First-principles data

With PBEsol, we obtain for orthorhombic beryllium thallium lead telluride BeTl2PbTe4 (Fmm2) a density of states within about 0.4 eV of the Fermi energy of 0.371 states/eV per atom.
Calculations on AlVO4 (Cmcm) with PBEsol yield a bulk modulus B0 of 113 GPa.
Calculations on rhombohedral molybdenum aluminum oxide MoAlO2 (R-3m) with mBEEF yield a V/N of 10.9 Å³/atom.
As measured, HgS (F-43m) has a volume of 25.05 Å³/atom (diffraction). With r²SCAN+rVV10, we obtain for HgS (Pnma) a V/N of 24.6 Å³/atom.